DFT results

formula  space group  measured  method  volume [Å3/atom]
Tl2NaRhF6  Fm-3m  volume = 15.49 Å³/atom (diffraction)  PET-OMAD-S (machine-learned potential)  15.3
Cu2ZnGeS2Se2  Fmm2, No. 42  -  PET-MAD-S 1.6 (machine-learned potential)  20.1
molybdenum germanide (Mo3Ge)  P4/mmm, No. 123  -  DFT (PBEsol)  14.9
Ti-Au-Al compound Ti3AuAl2  P4/mmm, No. 123  -  HSE12  16.1